With WC, we obtain for InGa2AlAs4 (space group #25) ((001)-plane biaxial strain: +1.6%) a calculated Eg of 0.26 eV. With HSE, we obtain for α-Al4SiC4 (+2% uniaxial strain parallel to [1-100]) a calculated minimum direct band gap of 2.560 eV, a strain energy of 4.607 meV per atom and a uniaxial stress σ (positive in tension) of 6.569 GPa. In experiments on unstrained Al4SiC4 (hexagonal wurtzite-type Al4SiC4, P63mc), the smallest direct gap is 3.2 eV (phase modulated spectroscopic ellipsometry).